First-principles data

| formula | space group | system | theory | remark | result | experimental value |
|---|---|---|---|---|---|---|
| TaNbCN | P3m1 | - | PET-OMat-S (machine-learned potential) | - | lowest optical phonon at the zone centre (negative if imaginary) 142.6 cm⁻¹ | - |
| FePb2TaO6 | Fm-3m | - | GGA-PBEsol | not the ground state | largest spin moment on one atom 3.841 μB | FePb2TaO6 (alloy, R3m): ordered moment 3.08 μB (for Fe, 10 K, neutron powder diffraction) |
| paramelaconite (Cu4O3) | - | +3.6% equibiaxial strain in (001), other strain components zero | DFT-LDA | - | net magnetic moment 0.1 μB/atom | - |
| Co2Ni2Ag | R-3m | - | r²SCAN | doubtful: it includes the strain energy of another functional's geometry | formation energy 0.2 eV/atom | - |
| chromium(III) sulfide | R-3 | - | B3LYP | - | net magnetic moment 0.0 μB/atom | - |
| Hg5SSe2Te2 | R3m | - | PET-OMAD-S (machine-learned potential) | - | volume 30 Å³/atom | - |
| HfRuN2 | P3m1 | - | GGA-PBE | - | mean Fermi velocity 2.658 10⁵ m/s | - |
| Na6Ti2VF18 | P-3m1 | - | r²SCAN | - | net magnetic moment 0.0 μB/atom | - |
| scheelite-type yttrium arsenate | I4_1/a | - | GGA-PBEsol | without LO-TO splitting | highest zone-center phonon frequency 801 cm-1 | YAsO4 (I41/amd): highest zone-centre phonon 888 cm⁻¹ (powder, Raman) |
| 19H-silicon carbide | - | +3% equibiaxial strain in (0001), other strain components zero | r²SCAN | - | energy relative to the unstrained cell 34.06 meV/atom; mean in-plane stress, positive in tension 16.59 GPa | - |
| Hf2TaC3 | C2/m | C2/m chemical order, 44% hetero-pairs | GGA-PBEsol | - | density of states within about 0.4 eV of the Fermi level 0.226 states/eV per atom; energy relative to the C2/m order with 50% unlike pairs -7.403 meV/atom | - |
| Ca4SnPbO8 | P2/m | -3% equibiaxial strain in (100), other strain components zero | GGA-PBE | - | theoretical band gap 2.1 eV | - |
| Ga2AsBr | R3m | +1% isotropic strain within the (0001) plane | DFT-LDA | - | lowest optical phonon at the zone centre (negative if imaginary) 36.77 cm⁻¹ | - |
| SiGe5 | I-4m2 | under an applied pressure of 3 GPa | GGA-PBEsol | - | volume 22 Å³/atom | - |
| Cr2Cu2C | P4/mmm | - | PET-OMat-S (machine-learned potential) | not the ground state | formation energy 0.5 eV/atom | - |
| TlInTe5 | C2 | - | GGA-PBEsol | - | density 6.792 g/cm³; mean distance to the nearest neighbour 2.871 Å; lattice constant a 11.28 Å; lattice constant b 22.07 Å; lattice constant c 7.973 Å; β of the conventional cell 135.0 ° | - |
| Cr3Se4 | C2/m | alternating spin-up and spin-down (010) planes | DFT-LDA | - | density of states within about 0.4 eV of the Fermi level 0.510 states/eV per atom; largest spin moment on one atom 3.111 μB; energy relative to the ferromagnetic start -30.40 meV per Cr atom | Cr3Se4 (C2/m): ordered moment 4 μB (for Cr, 4.2 K, Cr I site) |
| NbCu2 | P6_422 | under an applied pressure of 4.5 GPa | GGA-PBE | - | volume 14 Å³/atom | - |
| Zn6Sb3As | R-3m | - | r²SCAN | - | lattice constant a 8.532 Å; lattice constant c 11.16 Å; density 5.893 g/cm³; mean distance to the nearest neighbour 2.589 Å | - |
| wurtzite indium phosphide | - | applied [11-20]–[1-100] shear of +6.75% | GGA-PBE | - | lowest optical phonon at the zone centre (negative if imaginary) 50.66 cm⁻¹ | - |
| wurtzite aluminum antimonide | - | -2.4% isotropic strain within the (0001) plane | MACE-MPA-0 (machine-learned potential) | - | energy relative to the unstrained cell 11.68 meV/atom; mean in-plane stress, positive in tension -2.673 GPa | - |
| ZrTi5C2N2 | C2 | - | MACE-MPA-0 (machine-learned potential) | - | volume 12 Å³/atom | - |
| K3CrF7 | P4/mbm | +3% uniaxial strain parallel to [100] | revPBE | - | net magnetic moment 0.2 μB/atom | - |
| ScAlN2 | I4_1/amd | - | r2SCAN+rVV10 | doubtful: it includes the strain energy of another functional's geometry | energy relative to the C2/m structure -15.49 meV/atom | - |
| HfSnS4 | P3m1 | -2% isotropic strain within the (0001) plane | PBE+D3(BJ) | - | strain normal to the (0001) plane 1.048 % | - |
| Mo2S3Te | P-3m1 | P3m1 chemical order, 5% hetero-pairs | WC | doubtful: it includes the strain energy of another functional's geometry | energy relative to the P3m1 order with 14% unlike pairs 5.053 meV/atom | - |
| GeSc2Te4 | - | 2D slab, isotropic in-plane strain of +2.4% | DFT-LDA | doubtful | work function 5.2 eV | - |
| TaW2N3 | R32 | - | PET-OMat-S (machine-learned potential) | without LO-TO splitting | highest zone-center phonon frequency 521 cm-1 | - |
| NaMnAs | P4/nmm | +2.4% equibiaxial strain in (110), other strain components zero | DFT-LDA | - | net magnetic moment 0.0 μB/atom | - |
| HfZrMo4 | F-43m | under an applied pressure of 15 GPa | GGA-PBEsol | - | volume 17 Å³/atom | - |
| Sr2ZrHfO6 | P4/mmm | - | HSE06@PBE | - | theoretical smallest direct gap 5.678 eV | - |
| SbFeO3 | R3m | +0.75% uniaxial strain along [0001] | r²SCAN | - | volume 13 Å³/atom | - |